crystal, space group, case, method, remark, result, measured
Cu2SrO3, #65, -, LDA, -, D(E) averaged from about 0.2 eV below to about 0.2 eV above EF 0.310 states/eV per atom, -
Ge5SiN8, #82, "(001) in-plane biaxial strain of +2%, no out-of-plane cell relaxation", PBEsol, -, strain energy per atom 11.88 meV/atom; avg. in-plane stress (+ = tension) 8.418 GPa, -
CdSrF4, #123, -, PBE, -, low-frequency dielectric constant 9.1, -
TiHfSiGeTe8, -, free-standing 2D crystal, HSE06, doubtful, electron affinity χ 3.92 eV, -
Hg6SeS2Te3, #157, -, PET-OMat-S (machine-learned potential), -, C44 10.11 GPa; ν (Hill average) 0.356; polycrystalline longitudinal sound velocity 2.732 km/s; S-wave velocity of the polycrystalline material 1.291 km/s; Debye temperature derived from elastic moduli 135.5 K, -
cubic SrTiO3, Pm-3m, "+4.5% biaxial strain in the (001) plane, other dimensions held", GW (G0W0 from LDA), -, calculated minimum direct band gap 3.440 eV, unstrained SrTiO3 (Pm-3m): smallest direct gap = 3.85 eV (spectroscopic ellipsometry at room temperature)
AlW2, #136, -, PBE, -, C33 483.9 GPa; C44 99.12 GPa, -
Au2Cl3, #167, -, LDA, -, mass density 7.764 g/cm3; ⟨dNN⟩ 2.568 Å; lattice parameter a 6.614 Å; c-axis lattice parameter 16.95 Å; avg. NN distance at the Au site (6 neighbors) 2.619 Å, -
GeMoTe3, -, free-standing 2D crystal, PBEsol, doubtful, largest single-site spin moment (m_max) 0.000 μB; D(E) averaged from about 0.2 eV below to about 0.2 eV above EF 0.546 states/eV per atom; degree of spin polarisation around EF 67.32 %, -
NiPtFeMn, #47, uniaxially strained by +1.5% along [100], TPSS, -, magnetization M 1.82 μB per atom, -
BiSbTe3, -, "sheet, +1% biaxial strain in its plane", LDA, -, calculated bandgap energy 0.63 eV, -
Cr2SiO4, #70, uniaxially strained by -3% along [001], LDA, -, magnetization M 0.00 μB per atom, -
Al4AsSb3, #115, -, PBE, -, harmonic mean of the directional hole effective masses 0.167 m_0; G_VRH 30.86 GPa; Hill-averaged Young's modulus 77.55 GPa; C11 100.0 GPa; C12 21.04 GPa, -
Ru3Mn3Ge2, #38, -, PET-OMat-S (machine-learned potential), -, softest optical mode frequency at q = 0 (negative if unstable) 56.71 cm-1, -
B3N2P, #8, -, GFN1-xTB (tight binding), -, S-wave velocity of the polycrystalline material 8.259 km/s; Debye temperature derived from elastic moduli 1365 K, -
Ni5Mn3, #229, -, MEAM (force field), without LO-TO splitting, highest optical phonon frequency at Γ 316 cm-1, -
defect chalcopyrite Ga2CdTe4, #82, "(100) in-plane biaxial strain of +2%, no out-of-plane cell relaxation", PBEsol, -, ⟨dNN⟩ 2.677 Å; distance from cadmium to the closest atom in its first coordination shell 2.835 Å; maximum first-shell Cd–neighbour separation r_max 2.835 Å, -
OsCaS3, #140, -, PBE, -, atomic volume 19.2 Å³ per atom, -
HfSSe, -, sheet, HSE06@PBE, -, electron affinity χ 4.60 eV, -
AlIn2PSb2, #119, -, PBEsol, -, C33 77.32 GPa; C44 33.68 GPa; ν (Hill average) 0.286; empirical-model Hv 3.984 GPa; polycrystalline longitudinal sound velocity 4.210 km/s; S-wave velocity of the polycrystalline material 2.304 km/s, -
Sn3Si2GeS12, #3, under an applied pressure of 2.5 GPa, PBE, -, lattice parameter a 7.143 Å; lattice parameter b 5.860 Å; c-axis lattice parameter 10.14 Å; mass density 3.401 g/cm3; ⟨dNN⟩ 2.235 Å; S-site bond distance averaged over the first neighbor shell 2.451 Å, -
Zn4GeSiO8, I-4, +3% uniaxial strain along [100], PBEsol, doubtful, harmonic mean of the directional hole effective masses 2.961 m_0, -
BaFe2PAs, I4mm, +3.6% uniaxial strain along [110], PET-OMat-S (machine-learned potential), -, strain energy per atom 10.01 meV/atom; tension-positive uniaxial stress 4.553 GPa, -
Hf3Si3N8, #5, -, PET-OMat-S (machine-learned potential), without LO-TO splitting, highest optical phonon frequency at Γ 930 cm-1, -